Computed values

We ran MACE-MPA-0 (machine-learned potential) on Nb₂CO (P6̄2m, hexagonal) and found that its ΔEf is -0.99 eV/atom. When ordered Hf₀.₅Ti₀.₅O₂ (I4₁/a, tetragonal) is calculated with r²SCAN, the ΔEf is -3.55 eV/atom. In experiments on HfTiO4 (orthorhombic alpha-PbO2 type, disordered, Pbcn), the formation enthalpy is -2034 kJ/mol (powder, 298 K, oxide-melt solution calorimetry with tabulated oxide enthalpies). When intermetallic AuCo₃Sn₄ (P2/m, monoclinic) is calculated with PBE (remark: doubtful: it includes the strain energy of another functional's geometry), the ΔEf is -0.04 eV/atom. When ordered W₀.₅Mo₀.₅N (P3m1, trigonal) is calculated with SevenNet-0 (machine-learned potential), the ΔEf is -0.24 eV/atom. We ran r²SCAN on chalcopyrite AgGaS2 (I-42d) (remark: doubtful: it includes the strain energy of another functional's geometry) and found that its ΔEf is -0.63 eV/atom. In the lab, it shows a formation enthalpy of -302.8 kJ/mol (298 K, EMF). When Mg2Cu3Si (P63/mmc) is calculated with r²SCAN, the ΔEf is -0.25 eV/atom. We ran PBEsol on In4SeS3 (Pm-3m) and found that its ΔEf is -0.44 eV/atom. We ran SevenNet-0 (machine-learned potential) on Ru2RhCoAl4 (P4/mmm) and found that its ΔEf is -0.80 eV/atom.